Calculated properties

When In2AlP2As in P3m1 is calculated with GFN1-xTB (tight binding), the Hill shear modulus is 21.12 GPa, the Hill Young's modulus E_H is 57.12 GPa, the elastic tensor component C11 is 99.66 GPa, the elastic tensor component C12 is 54.46 GPa, the elastic tensor component C13 is 43.92 GPa and the elastic tensor component C33 is 96.93 GPa.

When wurtzite SiGe in P6_3mc (input structure: wurtzite (B4)) is calculated with PET-MAD-S 1.6 (machine-learned potential), the Hill shear modulus is 48.92 GPa, the Hill Young's modulus E_H is 122.0 GPa, the elastic tensor component C11 is 151.3 GPa, the elastic tensor component C12 is 53.01 GPa, the elastic tensor component C13 is 33.36 GPa and the elastic tensor component C33 is 180.1 GPa.

When MgCdZn4O6 in P3m1 is calculated with MACE-MPA-0 (machine-learned potential), the Hill shear modulus is 33.97 GPa, the Hill Young's modulus E_H is 92.80 GPa, the elastic tensor component C11 is 162.3 GPa, the elastic tensor component C12 is 92.79 GPa, the elastic tensor component C13 is 85.93 GPa and the elastic tensor component C33 is 186.6 GPa.

When cinnabar-phase cadmium(II) telluride is calculated with bond-order (force field), the Hill shear modulus is 13.33 GPa, the Hill Young's modulus E_H is 35.54 GPa, the energy difference ΔE with respect to the wurtzite phase is 225.3 meV atom⁻¹, the ν_H is 0.333, the longitudinal sound velocity v_l (polycrystalline) is 2.844 km/s and the aggregate shear-wave velocity V_S is 1.424 km/s. As measured, CdTe (F-43m) has a shear modulus of 14.2 GPa. As measured, CdTe (zincblende, F-43m) has a Young's modulus of 37 GPa, a Poisson's ratio of 0.41, a longitudinal speed of sound of 3.4 km/s (300 K) and a transverse speed of sound of 1.7 km/s (300 K).

When MnFePd6 in Fm-3m is calculated with SevenNet-l3i5 (machine-learned potential), the Hill shear modulus is 67.44 GPa, the Hill Young's modulus E_H is 178.7 GPa, the elastic tensor component C11 is 226.3 GPa, the elastic tensor component C12 is 141.7 GPa, the elastic tensor component C44 is 92.21 GPa and the ν_H is 0.325.

We ran PET-MAD-S 1.6 (machine-learned potential) on InP in P63mc (on the lattice of InAs) and found that its Hill shear modulus is 31.38 GPa, its Hill Young's modulus E_H is 75.94 GPa, its elastic tensor component C11 is 88.35 GPa, its elastic tensor component C12 is 25.25 GPa, its elastic tensor component C13 is 16.26 GPa and its elastic tensor component C33 is 100.3 GPa. In experiments on unstrained InP (F-43m), the shear modulus is 34 GPa and the Young's modulus is 95 GPa (polycrystal).

We ran PET-OMat-S (machine-learned potential) on ReMoO6 in P4mm and found that its Hill shear modulus is 87.10 GPa, its Hill Young's modulus E_H is 221.4 GPa, its elastic tensor component C11 is 345.3 GPa, its elastic tensor component C12 is 210.2 GPa, its elastic tensor component C13 is 103.1 GPa and its elastic tensor component C33 is 145.5 GPa.

When MgCd2ZnO4 in P3m1 is calculated with MACE-MPA-0 (machine-learned potential), the Hill shear modulus is 25.06 GPa, the Hill Young's modulus E_H is 69.46 GPa, the elastic tensor component C11 is 134.3 GPa, the elastic tensor component C12 is 77.67 GPa, the elastic tensor component C13 is 83.61 GPa and the elastic tensor component C33 is 157.9 GPa.

When W2PtSi3 in Cm is calculated with PET-OMAD-S (machine-learned potential), the Hill shear modulus is 72.61 GPa, the Hill Young's modulus E_H is 196.7 GPa, the ν_H is 0.354, the longitudinal sound velocity v_l (polycrystalline) is 5.018 km/s, the aggregate shear-wave velocity V_S is 2.384 km/s and the Debye temperature from elastic constants is 331.1 K.

When Ta2RuIrO8 in Cmmm is calculated with SevenNet-0 (machine-learned potential), the Hill shear modulus is 63.68 GPa, the Hill Young's modulus E_H is 174.6 GPa, the ν_H is 0.371, the longitudinal sound velocity v_l (polycrystalline) is 5.735 km/s, the aggregate shear-wave velocity V_S is 2.597 km/s and the Debye temperature from elastic constants is 386.5 K.

We ran GGA-PBE on diamond-cubic germanium and found that its Hill shear modulus is 44.23 GPa, its Hill Young's modulus E_H is 106.4 GPa, its elastic tensor component C11 is 104.1 GPa, its elastic tensor component C12 is 37.36 GPa, its elastic tensor component C44 is 53.39 GPa and its ν_H is 0.203. In the lab, Ge (Fd-3m) shows a shear modulus of 56.46 GPa, a Young's modulus of 138 GPa, a C11 of 128.9 GPa (single crystal, 298 K), a C12 of 49.4 GPa (298 K), a C44 of 67.1 GPa (at room temperature, by ultrasonic waves, on a single crystal) and a Poisson's ratio of 0.27 (diamond, 300 K).

When Hf3Co3Ge2Si in P-6 is calculated with SevenNet-0 (machine-learned potential), the Hill shear modulus is 47.64 GPa, the Hill Young's modulus E_H is 130.3 GPa, the elastic tensor component C11 is 213.5 GPa, the elastic tensor component C12 is 126.5 GPa, the elastic tensor component C13 is 146.6 GPa and the elastic tensor component C33 is 210.5 GPa.

When HfZrTiN3 in I4mm is calculated with MACE-MPA-0 (machine-learned potential), the Hill shear modulus is 130.1 GPa, the Hill Young's modulus E_H is 336.0 GPa, the elastic tensor component C11 is 443.2 GPa, the elastic tensor component C12 is 207.3 GPa, the elastic tensor component C13 is 158.6 GPa and the elastic tensor component C33 is 483.1 GPa.

When Hf4VCN4 in R3m is calculated with SevenNet-l3i5 (machine-learned potential), the Hill shear modulus is 107.6 GPa, the Hill Young's modulus E_H is 282.4 GPa, the elastic tensor component C11 is 395.7 GPa, the elastic tensor component C12 is 193.6 GPa, the elastic tensor component C13 is 179.5 GPa and the elastic tensor component C33 is 366.1 GPa.

When wurtzite mercuric telluride in P6_3mc (with the lattice vectors of CdTe) is calculated with Stillinger-Weber (force field), the Hill shear modulus is 14.42 GPa, the Hill Young's modulus E_H is 38.73 GPa, the elastic tensor component C11 is 61.52 GPa, the elastic tensor component C12 is 32.54 GPa, the elastic tensor component C13 is 29.51 GPa and the elastic tensor component C33 is 64.55 GPa. Measurements on unstrained HgTe (F-43m) find a shear modulus of 14.6 GPa (290 K, Hill average from single-crystal stiffnesses) and a Young's modulus of 39.4 GPa (290 K, Hill average from single-crystal stiffnesses).

When Mo2SiGe3 in Amm2 is calculated with PET-OMat-S (machine-learned potential), the Hill shear modulus is 132.4 GPa and the Hill Young's modulus E_H is 312.7 GPa.

When MoMnB2 in I4_1md is calculated with MACE-MPA-0 (machine-learned potential), the Hill shear modulus is 168.6 GPa, the Hill Young's modulus E_H is 409.9 GPa, the elastic tensor component C11 is 421.3 GPa, the elastic tensor component C12 is 138.9 GPa, the elastic tensor component C13 is 160.6 GPa and the elastic tensor component C33 is 400.5 GPa.

When LiAgAu2Cl8 in P-1 is calculated with SevenNet-0+D3(BJ) (machine-learned potential), the Hill shear modulus is 4.47 GPa and the Hill Young's modulus E_H is 12.20 GPa.

We ran MACE-MPA-0 (machine-learned potential) on CdCl2 in I-42d (remark: doubtful: it relaxed to a cell whose proportions differ from the given one's by over 8%) and found that its Hill shear modulus is 2.06 GPa, its Hill Young's modulus E_H is 5.44 GPa, its elastic tensor component C11 is 8.08 GPa, its elastic tensor component C12 is 1.59 GPa, its elastic tensor component C13 is 5.07 GPa and its elastic tensor component C33 is 7.02 GPa.

When BaLi2Se2 in I4/mmm is calculated with PET-OMat-S (machine-learned potential), the Hill shear modulus is 20.86 GPa, the Hill Young's modulus E_H is 52.73 GPa, the elastic tensor component C11 is 81.99 GPa, the elastic tensor component C12 is 10.72 GPa, the elastic tensor component C13 is 21.62 GPa and the elastic tensor component C33 is 63.58 GPa.

We ran SevenNet-l3i5 (machine-learned potential) on Ir3NiGeSi3 in Pm and found that its Hill shear modulus is 42.59 GPa, its Hill Young's modulus E_H is 117.5 GPa, its ν_H is 0.380, its longitudinal sound velocity v_l (polycrystalline) is 4.367 km/s, its aggregate shear-wave velocity V_S is 1.924 km/s and its Debye temperature from elastic constants is 266.5 K.

When FeIr3Sn4 in R3 is calculated with PET-OMat-S (machine-learned potential) (remark: not the ground state), the Hill shear modulus is 46.61 GPa, the Hill Young's modulus E_H is 127.0 GPa, the elastic tensor component C11 is 221.2 GPa, the elastic tensor component C12 is 118.9 GPa, the elastic tensor component C13 is 127.9 GPa and the elastic tensor component C33 is 192.3 GPa.

When mercuric sulfide in F-43m (with the lattice vectors of HgSe) is calculated with GGA-PBEsol, the Hill shear modulus is 18.28 GPa, the Hill Young's modulus E_H is 45.24 GPa, the elastic tensor component C11 is 43.71 GPa, the elastic tensor component C12 is 21.26 GPa, the elastic tensor component C44 is 25.34 GPa and the ν_H is 0.238. When unstrained HgS (cubic, F-43m) is measured, the C11 is 81.3 GPa, the C12 is 62.2 GPa and the C44 is 26.4 GPa.

When Cs2LiAlI6 in P4/mmm is calculated with PET-OMAD-S (machine-learned potential), the Hill shear modulus is 3.73 GPa, the Hill Young's modulus E_H is 10.28 GPa, the elastic tensor component C11 is 32.56 GPa, the elastic tensor component C12 is 9.66 GPa, the elastic tensor component C13 is 6.99 GPa and the elastic tensor component C33 is 19.35 GPa.